CdZn4O5 (I-4m2) by rev-vdW-DF2 -> computed largest energy gap near the Fermi level 0.279 eV, computed E_LUMO − E_HOMO 0.279 eV
Rb2Li2ZrTe4 (C2), point defect V_Li× (site 2 of 2), 36-atom host supercell by HSE06 (remark: doubtful: the moment doesn't fit the electron count, so bands are partly filled on this k-mesh) -> computed largest energy gap near the Fermi level 2.149 eV, computed E_LUMO − E_HOMO 0.000 eV, net spin magnetic moment per cell 0.504 μ_B, highest spin magnetic moment among all atomic sites 0.072 μ_B
paraelectric barium monoaluminate, point defect As_O (5-fold site), doped with 3.12% arsenic by HSE06 -> computed largest energy gap near the Fermi level 2.456 eV, computed E_LUMO − E_HOMO 1.653 eV, net spin magnetic moment per cell 1 μ_B, highest spin magnetic moment among all atomic sites 0.438 μ_B [experiment: BaAl2O4 (P63): optical gap = 6.5 eV (roughly, at 10 K, by ultraviolet excitation spectroscopy, on a powder)]
Ga4Al4TeSe7 (P3m1) by HSE06+D3(BJ) -> computed largest energy gap near the Fermi level 1.367 eV, computed E_LUMO − E_HOMO 1.367 eV
InGa2AlSb4 (P-4m2) by HSE06 -> computed largest energy gap near the Fermi level 0.775 eV, computed E_LUMO − E_HOMO 0.775 eV
Mg3CdZn4S8 (P3m1) by r2SCAN -> computed largest energy gap near the Fermi level 2.303 eV, computed E_LUMO − E_HOMO 2.303 eV
LuScS2Br2, point defect Lu_Sc× in a sheet, 36-atom host supercell by HISS -> computed largest energy gap near the Fermi level 3.986 eV, computed E_LUMO − E_HOMO 3.986 eV
Y2CN2O2 (P63/mmc), point defect O_i×, 42-atom host supercell by HSE06 -> computed largest energy gap near the Fermi level 4.611 eV, computed E_LUMO − E_HOMO 4.611 eV
Mg6VZnO8 (P4/mmm), point defect v_O× (next to 5 Mg and 1 V), 32-atom host supercell by HSEsol -> computed largest energy gap near the Fermi level 2.096 eV, computed E_LUMO − E_HOMO 2.096 eV, net spin magnetic moment per cell 6 μ_B, highest spin magnetic moment among all atomic sites 2.368 μ_B
Sr2RuFeO6 (C2/m), point defect V_Sr×, 40-atom host supercell by HSE06 -> computed largest energy gap near the Fermi level 0.377 eV, computed E_LUMO − E_HOMO 0.000 eV, net spin magnetic moment per cell 30 μ_B, highest spin magnetic moment among all atomic sites 4.108 μ_B
langasite-type Ba3Ga3Si2TaO14, point defect Ge_Ga, 1/6 substitution by LDA -> computed largest energy gap near the Fermi level 2.503 eV, computed E_LUMO − E_HOMO 0.100 eV
LiBH4 (Ama2), neutral Li vacancy, 48-atom cell by HSE06 (remark: doubtful) -> computed largest energy gap near the Fermi level 6.013 eV, net spin magnetic moment per cell 1 μ_B
beryllia (BeO) (Pm-3n), point defect V_Be×, 48-atom host supercell by PBEsol -> computed largest energy gap near the Fermi level 4.669 eV, computed E_LUMO − E_HOMO 0.217 eV [experiment: undoped BeO (P63mc): band gap = 10.6 eV]
Al2GeSiO7 (Cc), neutral Ge-on-Si antisite, 44-atom cell by HSE06 -> computed largest energy gap near the Fermi level 6.177 eV, computed E_LUMO − E_HOMO 6.177 eV
KBiSTe (R3m) by HSE06 -> computed largest energy gap near the Fermi level 2.018 eV, computed E_LUMO − E_HOMO 2.018 eV
H4CoO2Br2 (C2/m), point defect S_Br, 1/6 substitution by HSE06 (remark: doubtful) -> computed largest energy gap near the Fermi level 1.445 eV